LAK run on P-phase NaNbO3 (Pbcm) finished: volume = 12.0 Å³/atom [experiment: volume 11.88 Å³/atom (diffraction)]